Simulation summary

Task: estimate the PET-OMat-S (machine-learned potential) result for Na₃BN₂ (#14) (-0.8% biaxial strain in the (100) plane).
Answer: total energy per atom referenced to zero strain 0.484 meV atom⁻¹ and average in-plane stress (tensile positive) -0.684 GPa

Task: estimate the PET-OMAD-S (machine-learned potential) result for ordered GaP₀.₂₅Sb₀.₇₅ (#25).
Answer: incompressibility 55 GPa

Task: estimate the SevenNet-l3i5 (machine-learned potential) result for Zr6CN5 (C2/m).
Answer: formation enthalpy -1.6 eV per atom

Task: estimate the DFT-LDA result for RuCoNi₂Si₈ (#10) (-2% biaxial strain in the (001) plane).
Answer: volume per atom 13 Å3/atom

Measurements on Mg2Sn (Fm-3m) find a volume of 25.73 Å³/atom (diffraction).
Q: What does PET-OMat-S (machine-learned potential) give for antifluorite magnesium stannide?
A: The volume per atom is 26 Å3/atom.

Q: What does DFT (PBEsol) give for Zr4CrN5 (I4/m)?
A: The formation enthalpy is -1.6 eV per atom.

Task: estimate the HSE06@PBE result for a sheet of Bi₃SbTe₆ (-2.4% uniaxial strain along a shortest lattice vector).
Answer: ionization energy 5.4 eV

Q: What does PBE+U give for Gd₂CuHgAl₆ (#99)?
A: The magnetic moment is 0.0 μ_B/atom.

As measured, PtAl (P213) has a density of 12.8 g/cm³ (X-ray).
Task: estimate the DFT (PBE) result for B2 PtAl (#221).
Answer: a-axis lattice constant 3.090 Å, density 12.50 g/cm³, avg. NN distance r_NN 2.676 Å, smallest first-neighbour distance of platinum 2.676 Å and maximum distance from Pt to its first-shell neighbors 2.676 Å

In experiments on WS2 (P63/mmc), the highest zone-centre phonon is 438 cm⁻¹ (at 300 K, by infrared reflectance, on a pressed pellet).
Task: estimate the GFN1-xTB (tight binding) result for WS₂ (tungsten disulfide) (#194) (+1% uniaxial strain along [11-20]) (remark: without LO-TO splitting).
Answer: highest optical phonon frequency at Γ 447 1/cm

Task: estimate the revPBE+D3(BJ) result for ordered In₀.₅Ga₀.₅N (#156) (-3% biaxial strain in the (11-20) plane).
Answer: conduction-band effective mass 0.07 m_e

Task: estimate the MACE-MPA-0 (machine-learned potential) result for In₃GaSbAs₃ (#160) (+0.5% biaxial strain in the (0001) plane).
Answer: volume per atom 30 Å3/atom

Q: What does MACE-MPA-0 (machine-learned potential) give for PdCoNi₆ (#123)?
A: The min. optical phonon freq. at Γ (imag. as negative) is 127.9 1/cm.

In the lab, LuS (Fm-3m) shows a = 5.32 Å (diffraction).
Q: What does DFT (PBEsol) give for rock-salt lutetium monosulfide (#225)?
A: The density is 9.197 g/cm³, the avg. NN distance r_NN is 2.654 Å, the a-axis lattice constant is 5.308 Å and the mean Lu-site bond distance (CN = 6) is 2.654 Å.

Q: What does DFT (PBE) give for ordered Ta₀.₅Nb₀.₅C (#166) (+1.2% biaxial strain in the (0001) plane)?
A: The density of states within about 0.2 eV of the Fermi energy is 0.339 states/eV per atom, the average electron speed at the Fermi level is 7.345 10⁵ m/s, the total energy per atom referenced to zero strain is 6.040 meV atom⁻¹ and the average in-plane stress (tensile positive) is 6.904 GPa.

Q: What does DFT (PBEsol) give for Pb₂AlNbO₆ (#123) (+1.2% biaxial strain in the (110) plane)?
A: The volume per atom is 12 Å3/atom.

Task: estimate the revTPSS result for a sheet of ordered Sb₂Se₁.₅Te₁.₅ (remark: doubtful).
Answer: directionally averaged hole effective mass (harmonic mean) 1.159 m_e

Task: estimate the DFT (PBEsol) result for MgHgZnTe3 (Imm2).
Answer: formation enthalpy -0.4 eV per atom

Task: estimate the DFT (PBEsol) result for MgZn2O3 (C2/m) (+1.5% biaxial strain in the (001) plane, other dimensions held) (remark: doubtful).
Answer: directionally averaged hole effective mass (harmonic mean) 1.663 m_e

Task: estimate the DFT (PBE) result for Y₂FeAlO₆ (#123) (remark: doubtful).
Answer: magnetic moment 0.2 μ_B/atom

Q: What does PBE+U give for Na4TlVO4 (Pmmn)?
A: The volume per atom is 17 Å3/atom.

In the lab, TiTe2 (P-3m1) shows a volume of 26.76 Å³/atom (diffraction).
Q: What does DFT (PBEsol) give for TiTe2 (Fd-3m)?
A: The volume per atom is 26 Å3/atom.

Task: estimate the DFT (PBE) result for Y2GaIn2As (Amm2) (at 0.5 GPa).
Answer: volume per atom 23 Å3/atom

Task: estimate the WC result for TiPtSi (Pnma) (on the lattice of TiNiSi).
Answer: density of states within about 0.4 eV of the Fermi energy 0.345 states/eV per atom

Q: What does HSE06 hybrid DFT give for SnPb₃Br₈ (#187)?
A: The theoretical bandgap is 3.1 eV.

Q: What does DFT (PBE) give for hexagonal CsMgCl3 (P63/mmc) (-3.6% biaxial strain in the (0001) plane)?
A: The min. optical phonon freq. at Γ (imag. as negative) is 34.24 1/cm and the average electronic part of the relative permittivity is 2.751.

Q: What does PET-MAD-S 1.6 (machine-learned potential) give for Pb2CGe (P3m1)?
A: The formation enthalpy is 1.0 eV per atom.

Q: What does r2SCAN meta-GGA give for Pb₃CdSn₂S₆ (#65) (+1.5% biaxial strain in the (100) plane)?
A: The volume per atom is 26 Å3/atom.

Task: estimate the DFT (PBE) result for Ca₂NH (calcium nitride hydride) (#164).
Answer: G_H 23.29 GPa, Young's modulus (Voigt–Reuss–Hill average) 60.08 GPa, elastic stiffness constant C11 126.5 GPa, elastic stiffness constant C12 39.39 GPa and elastic stiffness constant C13 0.93 GPa

Task: estimate the r2SCAN meta-GGA result for Ti₃Ta₂Co₄Cu (#99) (on the lattice of Ti3Ta2Ru4Cu).
Answer: density of states within about 0.2 eV of the Fermi energy 0.628 states/eV per atom, DOS spin polarization near E_F 33.86 % and max. atomic spin moment m_s 1.658 μB

Experimentally, KTa0.5Nb0.5O3 (alloy) at ambient pressure has a band gap of 3.6 eV.
Task: estimate the GW (G₀W₀@PBE) result for K₂TaNbO₆ (#123) (at 8 GPa).
Answer: theoretical bandgap 2.8 eV

Task: estimate the DFT (PBE) result for VTiSi2 (Pmmm).
Answer: transverse wave speed c_T in a polycrystalline solid 3.466 km s⁻¹ and Debye temperature Θ_D from the average sound velocity 482.4 K